DFT results

Na5Fe4O8 (space group P-4); r2SCAN meta-GGA; net spin moment 0.06 μ_B/atom
Cs2UI4Br2 (space group I4/mmm); r2SCAN+rVV10; net spin moment 0.00 μ_B/atom
V2WO8 (space group C2), start: r²SCAN; GW (G0W0 from r2SCAN); computed bandgap 1.95 eV
ullmannite-type BiIrS; r2SCAN meta-GGA; E_form -0.34 eV per atom
La(CN2)F (space group Cmcm); HSE06 hybrid DFT; E_form -1.77 eV per atom
KHg4F5 (space group I4/mmm); r2SCAN meta-GGA; E_form -1.55 eV per atom
Ti4CCl4 (space group P2/m); r2SCAN+D4; largest site-resolved magnetic moment 0.51 Bohr magnetons; saturation magnetization 0.00 T; absolute spin polarisation at the Fermi level 0.0 %; energy by which FM order is favored over the best competing order -3 meV per magnetic atom
NpIr3 (space group Pm-3m); r2SCAN meta-GGA; theoretical density 20.44 g/cc; decomposition energy (negative if stable) 38 meV/atom; cohesive energy of the solid 6.95 eV per atom; density of states at the Fermi level 1.02 per eV per atom
Li7Al (space group Pm-3); DFT (PBE); E_form -0.02 eV per atom
Co (space group P-3m1); DFT (PBE); net spin moment 1.63 μ_B/atom [lab value: Co (P63/mmc): saturation moment per atom = 1.7 μB (bulk)]
YScCl3 (space group C2/m); r2SCAN meta-GGA; net spin moment 0.00 μ_B/atom
CaBePCl (space group P-3m1); r2SCAN+rVV10; shear elastic modulus 23 GPa; elastic modulus 58 GPa
ScAlN2 (space group R-3m); r2SCANh; E_form -1.75 eV per atom
TlAlCrF7 (space group P-1); r2SCAN+rVV10; E_form -3.23 eV per atom
trigonal Se (space group P3_121); r2SCAN+D3; average volume per atom 27.1 A^3/atom [lab value: volume = 27.10 Å³/atom (diffraction)]
ZrIrBe (space group Pnma); r2SCAN meta-GGA; E_form -0.79 eV per atom